DFT results

With HSE06, we obtain for Cd1 Cs4 In2 Si20 (P4_2/mmc) a V/N of 22.8 A^3/atom.
With r²SCAN, we obtain for In8 Pb2 Sn1 (I4/mmm) a V/N of 27.4 A^3/atom.
Calculations on Mg1 Zr2 (R-3m) with r²SCAN yield a V/N of 23.5 A^3/atom.
With r²SCAN, we obtain for Sc2 Si3 (P6/mmm) a V/N of 17.8 A^3/atom.
Calculations on Ge3 Mg2 O8 (C2/m) with r²SCAN yield a V/N of 10.3 A^3/atom.
Calculations on As12 Fe3 Rh1 Y1 (P2/c) with r²SCAN yield a V/N of 17.0 A^3/atom.
Calculations on AlSb (aluminium antimonide) (Pm-3n) with r²SCAN yield a V/N of 36.7 A^3/atom. Measurements on AlSb (F-43m) find a volume of 28.86 Å³/atom (diffraction).
Calculations on Sr2Pr3Nb3O14 (C2) with r²SCAN yield a V/N of 14.4 A^3/atom.
Calculations on Al3 C4 Ca2 (C2/m) with r²SCAN yield a V/N of 13.3 A^3/atom.
Calculations on C1 In1 Ti2 (R-3m) with r²SCAN yield a V/N of 15.0 A^3/atom.
Calculations on In4 Rh3 Ru1 (Cmmm) with r2SCAN+rVV10 yield a V/N of 16.2 A^3/atom.
With r²SCAN, we obtain for Na2 S6 Ta3 (P-62m) a V/N of 19.3 A^3/atom.
Calculations on Cu1 Mg1 Sc1 Te4 Tl2 (R3m) with r²SCAN yield a V/N of 31.0 A^3/atom.
Calculations on Ga2 Hf1 Mo1 Ta8 (Cccm) with r²SCAN yield a V/N of 17.5 A^3/atom.
Calculations on GdRuBe2B2 (Pbam) with r²SCAN yield a V/N of 11.3 A^3/atom.
Calculations on SiP (silicon monophosphide) (P6_3/mmc) with r2SCAN+rVV10 yield a V/N of 20.6 A^3/atom. As measured, SiP (Cmc21) has a volume of 20.64 Å³/atom (293 K, diffraction).
With r²SCAN, we obtain for CdPo (cadmium polonide) (F-43m) a V/N of 38.5 A^3/atom. Experiment gives it a volume of 37.01 Å³/atom (diffraction).
With r2SCAN+rVV10, we obtain for ordered Ba0.5Sr0.5In2I4 (I-4) a V/N of 39.1 A^3/atom.
Calculations on I3 In1 Zr1 (P-31m) with r2SCAN+rVV10 yield a V/N of 39.4 A^3/atom.
Calculations on Hf2TeO6 (P21/c) with r2SCAN+D4 yield a V/N of 12.7 A^3/atom.
Calculations on NaYCd2Te4 (P-3m1) with r2SCAN+rVV10 yield a V/N of 33.1 A^3/atom.
With r²SCAN, we obtain for RaInO3 (Pm-3m) a V/N of 15.7 A^3/atom.
Calculations on Ir3 Rh1 Ti2 Zn2 (Pn-3m) with r²SCAN yield a V/N of 14.0 A^3/atom.
With r²SCAN, we obtain for CoS (cobalt monosulfide) (P6_3mc) a V/N of 17.9 A^3/atom. Experiment gives CoS (P63/mmc) a volume of 12.66 Å³/atom (diffraction).
With r²SCAN, we obtain for Li2 Rh3 Si5 (Ibam) a V/N of 15.0 A^3/atom.
Calculations on Co1 Sc1 Te1 (F-43m) with r2SCAN+rVV10 yield a V/N of 18.0 A^3/atom.
With r²SCAN, we obtain for Mg7CrSn4N12 (Pmn21) a V/N of 13.2 A^3/atom.
With vdW-DF-cx, we obtain for Re1 S2 Se2 Tc1 (P-1) a V/N of 19.3 A^3/atom.
With r²SCAN, we obtain for Cu1 Ti2 Zn1 (Fm-3m) a V/N of 14.9 A^3/atom.
Calculations on Cs3Ag (P-6m2) (no spin) with r²SCAN yield a V/N of 92.4 A^3/atom.
With r2SCAN+rVV10, we obtain for Cu3 S3 Se1 V1 (R3m) a V/N of 19.5 A^3/atom.
With HSE06, we obtain for B2 Ba1 C8 (P2_1/c) a V/N of 13.4 A^3/atom.